| Formula | Symmetry | Case | Functional | Remark | Result |
|---|---|---|---|---|---|
| Ag2GaTe3 | Imm2 | - | r²SCAN | - | ΔHf -0.21 eV/atom |
| AlGeSe | P-3m1 | (0001) slab | r2SCAN+rVV10 | - | surface energy per unit area 0.12 J/m² |
| NaLa3Zn4Sn4 | P-6m2 | - | PBEsol | - | density ρ 6.79 g cm⁻³; formation energy with respect to competing phases 26 meV per atom; density of states at the Fermi level 0.46 per eV per atom |
| Ba2CaB2N4 | C2/m | (110) slab | r2SCAN+rVV10 | may be polar | surface energy per unit area 0.93 J/m² |
| LiYGaPN4 | I-4 | - | an estimate of Ce³⁺'s light (PBEsol ΔSCF and a learned potential's force constants, scaled to measurement) | - | estimated Eem (Ce³⁺, 5d→4f) 2.71 eV |
| Y3Pd2 | P4/mbm | (110) slab | r²SCAN | - | surface energy per unit area 1.21 J/m² |
| Rb2AlBO4 | F-43m | - | r²SCAN | - | density ρ 4.35 g cm⁻³; formation energy with respect to competing phases 95 meV per atom; E_coh 5.35 eV/atom |
| CaTa6O16 | Pm | - | r²SCAN | - | V/N 11.8 Å3/atom |